DFT results

- Nb2ScLaO8 (space group I-4), neutral Nb monovacancy (site 1 of 2), 24-atom supercell, referenced to the pure elements: PBEsol (remark: doubtful: it includes the strain energy of another functional's geometry) formation enthalpy 15.65 eV
- Al2CoRu (space group Fm-3m), substitutional Ge on the Al site, site fraction 1/16: PBEsol (remark: doubtful) D(E) averaged from about 0.4 eV below to about 0.4 eV above EF 0.434 states/eV per atom
- Mg2CdO3 (space group I-4m2), neutral O monovacancy (next to 4 Mg), 30-atom simulation cell: PBE average nearest-neighbor outward relaxation at the defect site 0.113 Å, greatest distance moved by any host atom 0.114 Å
- CdZn3O4 (space group Amm2): PBEsol G_Hill 26.63 GPa, E_Hill 74.33 GPa, Poisson's ratio (Hill) 0.396, speed of sound (longitudinal, polycrystalline) 5.182 km/s, transverse elastic wave velocity in the polycrystal 2.153 km/s, Debye temperature derived from elastic moduli 304.8 K
- ordered AlP0.25Sb0.5As0.25 (space group Cm): PBE (remark: doubtful) mh* (harmonic average over directions) 0.214 m_0
- Fe2Cr, (10-10) film, roughly 10 Å in thickness, a {211} face of the cubic parent, outermost iron substituted with manganese: r²SCAN (remark: doubtful) vacuum work function 4.09 eV
- fcc scandium: r²SCAN mean atomic volume 25.2 Å³/atom [lab value: volume = 23.41 Å³/atom (diffraction)]
- GaIn2B3N3P3 (space group P31m), neutral interstitial P, 36-atom simulation cell: PBE (remark: doubtful) total magnetic moment per cell 0.407 Bohr magnetons, highest spin moment of any atom 0.050 Bohr magnetons